Simulation summary

According to HSE, ScAlF6 (Fm-3m) (remark: doubtful) has a hole mass (harmonic mean over directions) of 2.879 m_e.
Experimentally, TaSi2 (P6422) has a band gap of 0 eV (a metal, no gap). According to WC, tantalum disilicide (TaSi2) (P4/nmm) has a calculated band gap of 0.00 eV.